Compound & Space group & Functional & Computed direct band gap [eV] & observed \\
\hline
InGaS3 (indium gallium sulfide) & Cmc2_1, no. 36 & rev-vdW-DF2 & 1.657 & InGaS3 (P61): band gap = 2.73 eV (imaging spectroscopic ellipsometry) \\
TiMo3S4Se4 & P3m1, no. 156 & HISS & 1.664 & - \\